GeSi5 (P-1), neutral Si interstitial, 24-atom cell, Si-rich | MACE-MPA-0 (machine-learned potential) | formation enthalpy: 3.32 eV
SiGe5N8 (Pm) | DFT-PBEsol | mixing energy relative to Si3N4 and Ge3N4 in the P63/m structure: 9.197 meV atom⁻¹
SnGeO4(010) surface (Cmmm), 10.0 Å film | DFT-PBE | electron affinity χ: 6.31 eV
HfTi3NbN5 (Imm2) | MACE-MPA-0 (machine-learned potential) | formation enthalpy: -1.62 eV atom⁻¹
YVRu2(110) surface (P4/mmm), 6.5 Å film | DFT-PBEsol | γ_surf: 1.79 J m⁻²
Al3As2P (Cmc21) | PBE+D3 | hole effective mass mh* harmonically averaged over directions: 0.337 m_e | mixing energy relative to AlP and AlAs in the P63mc structure: 2.128 meV atom⁻¹
Hf2TaNbC4 (P4/mmm) | PET-MAD-S 1.6 (machine-learned potential) (remark: without LO-TO splitting) | top zone-centre optical mode: 646 cm^-1
Mg3SSeTe (P3m1), neutral magnesium monovacancy (next to 1 Se and 3 Te), 54-atom cell | SCAN (remark: doubtful) | total spin magnetic moment of the cell: 1.991 Bohr magnetons
CsRbCl2 (P4/mmm) | DFT-PBEsol | density: 3.131 g cm⁻³ | ⟨dNN⟩: 3.372 Å | mean interatomic distance between cesium and its 6 nearest neighbouring atoms: 3.372 Å | mean interatomic distance between rubidium and its 6 nearest neighbouring atoms: 3.372 Å
PbCdSSe(11-20) surface (R3m), 6.0 Å film | DFT-PBEsol | electron affinity χ: 3.61 eV
Zr3GeO8 (I-42m) | revPBE | formation enthalpy: -2.93 eV atom⁻¹
YCu, (110) film, about 7 Å thick, with Sc for the outermost Y | DFT-PBE | work function φ: 3.45 eV
MgLiBi (F-43m) | PBE+D3(BJ) (remark: doubtful: it includes the strain energy of another functional's geometry) | formation enthalpy: -0.29 eV atom⁻¹
stishovite (silica) (P4_2/mnm), (001) surface plane, 8.1 Å film | PBE+D3(BJ) | electron affinity χ: 4.41 eV [observed: SiO2 (amorphous): electron affinity = 0.9 eV (298 K)]
FeSe (iron selenide) (P4/nmm), isolated sheet, 2 layers | rev-vdW-DF2 (remark: doubtful) | work function φ: 4.58 eV [observed: FeSe (P4/nmm): work function = 5.05 eV (on the (001) face, by laser photoemission, on a cleaved crystal)]
Cd3HgTe4(010) surface (Cm), 6.9 Å film | DFT-PBEsol | γ_surf: 0.22 J m⁻²